{"compound": "Fe2CoPt", "space_group": "Amm2", "system": "-1.5% axial strain in the [001] direction", "method": "DFT (PBE)", "near-Fermi-level density of states (DOS, window half-width ≈ 0.4 eV) [states/eV per atom]": 1.018, "spin polarization near the Fermi level [%]": -49.42, "largest on-site spin moment [μ_B]": 2.822, "energy difference ΔE with respect to the unstrained lattice [meV per atom]": 0.614, "axial stress under uniaxial loading (tensile positive) [GPa]": -1.341}
{"compound": "ordered Hf0.5Zr0.5C", "space_group": "P4/mmm", "system": "-4.5% axial strain in the [100] direction", "method": "DFT (PBE)", "near-Fermi-level density of states (DOS, window half-width ≈ 0.2 eV) [states/eV per atom]": 0.136, "energy difference ΔE with respect to the unstrained lattice [meV per atom]": 35.98, "axial stress under uniaxial loading (tensile positive) [GPa]": -20.19}
{"compound": "Ni3Au3Sn2", "space_group": "R-3m", "system": "(11-20) in-plane biaxial strain of +1.5%, no out-of-plane cell relaxation", "method": "DFT (PBEsol)", "near-Fermi-level density of states (DOS, window half-width ≈ 0.2 eV) [states/eV per atom]": 0.480, "energy difference ΔE with respect to the unstrained lattice [meV per atom]": 5.818, "mean in-plane normal stress in the tension-positive convention [GPa]": 3.699}
{"compound": "YScGaN3", "space_group": "Imm2", "method": "MACE-MPA-0+D3(BJ) (machine-learned potential)", "remark": "without LO-TO splitting", "ω_max(Γ) [cm-1]": 568}
{"compound": "ordered Hf0.5Zr0.5NbO4", "space_group": "Pm", "system": "+1.5% axial strain in the [001] direction", "method": "DFT (PBEsol)", "length of lattice vector a [Å]": 5.333, "b-axis length [Å]": 3.261, "lattice parameter c [Å]": 7.926, "D_calc [g cm⁻³]": 7.358, "average nearest-neighbor distance [Å]": 2.069, "shortest Nb–X distance (X in the first shell) [Å]": 2.038}
{"compound": "Mg2Cd2HgS5", "space_group": "R3m", "method": "DFT (PBEsol)", "atomic volume [Å³ per atom]": 24.0}
{"compound": "ordered Ge0.375Si0.625", "space_group": "P3m1", "system": "-1.5% equibiaxial strain in (0001)", "method": "GFN1-xTB (tight binding)", "remark": "without LO-TO splitting", "ω_max(Γ) [cm-1]": 460}
{"compound": "TaMo2CrN4", "space_group": "P3m1", "system": "pressure: 9 GPa", "method": "DFT (PBEsol)", "remark": "doubtful", "near-Fermi-level density of states (DOS, window half-width ≈ 0.2 eV) [states/eV per atom]": 0.382}
{"compound": "ordered Cd0.75Zn0.25S0.5Se0.5", "space_group": "P3m1", "method": "MACE-MPA-0 (machine-learned potential)", "atomic volume [Å³ per atom]": 26.6}
{"compound": "TiCu", "space_group": "Amm2", "system": "-1% axial strain in the [100] direction", "method": "revTPSS", "near-Fermi-level density of states (DOS, window half-width ≈ 0.2 eV) [states/eV per atom]": 1.019}
{"compound": "Ge5CSi10", "space_group": "P1", "method": "PET-MAD-S 1.6 (machine-learned potential)", "G_VRH [GPa]": 57.81, "aggregate Young's modulus Y (VRH) [GPa]": 142.8}
{"compound": "bcc gold", "method": "RPBE", "remark": "doubtful", "near-Fermi-level density of states (DOS, window half-width ≈ 0.2 eV) [states/eV per atom]": 0.296}
{"compound": "AgAu2", "space_group": "I4/mmm", "method": "DFT (PBEsol)", "near-Fermi-level density of states (DOS, window half-width ≈ 0.2 eV) [states/eV per atom]": 0.308, "mean Fermi velocity ⟨vF⟩ [10⁵ m/s]": 10.97}
{"compound": "CuMg", "space_group": "Pm-3m", "system": "strained +0.75% in shear between [001] and [110]", "method": "DFT (PBEsol)", "calculated energy gap [eV]": 0.00}
{"compound": "lanthanum scandate (LaScO3)", "space_group": "P3m1", "method": "mBJ", "directional harmonic mean hole mass ⟨1/mh*⟩⁻¹ [m0]": 2.295}
{"compound": "SnGeO4", "space_group": "F-43m", "system": "on the lattice of TiGeO4", "method": "PBE0", "calculated energy gap [eV]": 5.18}
{"compound": "NaGaSe2", "space_group": "I4/mcm", "method": "DFT (LDA)", "ΔEf [eV/atom]": -0.83}
{"compound": "CsO3Cl", "space_group": "R3m", "system": "-0.75% equibiaxial strain in (11-20)", "method": "PBE+D3(BJ)", "atomic volume [Å³ per atom]": 20.4, "experiment": "unstrained CsO3Cl (R3m): volume = 19.67 Å³/atom (298 K, diffraction)"}
{"compound": "ordered TiNCl0.5Br0.5", "space_group": "Pmm2", "method": "PBE+D3(BJ)", "remark": "doubtful", "εs": 61.5}
{"compound": "AuCuSn8", "space_group": "C222", "method": "revPBE", "near-Fermi-level density of states (DOS, window half-width ≈ 0.2 eV) [states/eV per atom]": 0.444}
{"compound": "ScGe2SbSe5", "space_group": "P3m1", "system": "+1.5% axial strain in the [1-100] direction", "method": "GLLB-SC", "calculated min. direct gap [eV]": 1.069}
{"compound": "Sc3GaAl2N6", "space_group": "Amm2", "system": "-1.2% equibiaxial strain in (100)", "method": "DFT (r2SCAN)", "directional harmonic mean hole mass ⟨1/mh*⟩⁻¹ [m0]": 0.414, "energy difference ΔE with respect to the unstrained lattice [meV per atom]": 4.253, "mean in-plane normal stress in the tension-positive convention [GPa]": -4.785}
{"compound": "ordered Ge0.25Si0.75", "space_group": "Imm2", "system": "+0.5% equibiaxial strain in (010)", "method": "PBE0@PBE", "calculated min. direct gap [eV]": 1.793}
{"compound": "Heusler TiFe2Sn", "space_group": "Fm-3m", "system": "-1.6% biaxial strain in the (001) plane", "method": "PET-OMat-S (machine-learned potential)", "energy difference ΔE with respect to the unstrained lattice [meV per atom]": 7.671, "mean in-plane normal stress in the tension-positive convention [GPa]": -5.656}
{"compound": "GePb7C7Sn", "space_group": "P3m1", "method": "DFT (PBE)", "remark": "doubtful", "near-Fermi-level density of states (DOS, window half-width ≈ 0.4 eV) [states/eV per atom]": 0.219}
{"compound": "CoCu", "space_group": "C2/m", "system": "strained +2.25% in shear between [001] and [010]", "method": "PET-OMat-S (machine-learned potential)", "energy difference ΔE with respect to the unstrained lattice [meV per atom]": 1.061, "stress in shear [GPa]": 1.329}
{"compound": "ordered Cd0.2Zn0.8Se", "space_group": "I-4m2", "system": "-1% equibiaxial strain in (100)", "method": "PBE+D3", "atomic volume [Å³ per atom]": 23.7}
{"compound": "BaCaTi2O6", "space_group": "P4mm", "method": "hybrid DFT (HSE06)", "calculated energy gap [eV]": 3.19}
{"compound": "NiCuZn2", "space_group": "Pmmm", "method": "AM05", "near-Fermi-level density of states (DOS, window half-width ≈ 0.2 eV) [states/eV per atom]": 0.391, "mean Fermi velocity ⟨vF⟩ [10⁵ m/s]": 6.706, "G_VRH [GPa]": 49.96, "aggregate Young's modulus Y (VRH) [GPa]": 135.0, "Poisson's ratio (Voigt–Reuss–Hill average)": 0.351, "polycrystalline longitudinal elastic wave velocity vl [km s⁻¹]": 4.965}
{"compound": "SnSiGeO6", "space_group": "P1", "system": "(001) in-plane biaxial strain of -4.5%, no out-of-plane cell relaxation", "method": "HSE06@PBE", "calculated min. direct gap [eV]": 5.081}
{"compound": "LiCuZr4S8", "space_group": "F-43m", "method": "DFT (PBE)", "atomic volume [Å³ per atom]": 20.7}
{"compound": "KLaSn2S6", "space_group": "P4/mmm", "method": "DFT (PBEsol)", "near-Fermi-level density of states (DOS, window half-width ≈ 0.2 eV) [states/eV per atom]": 0.176}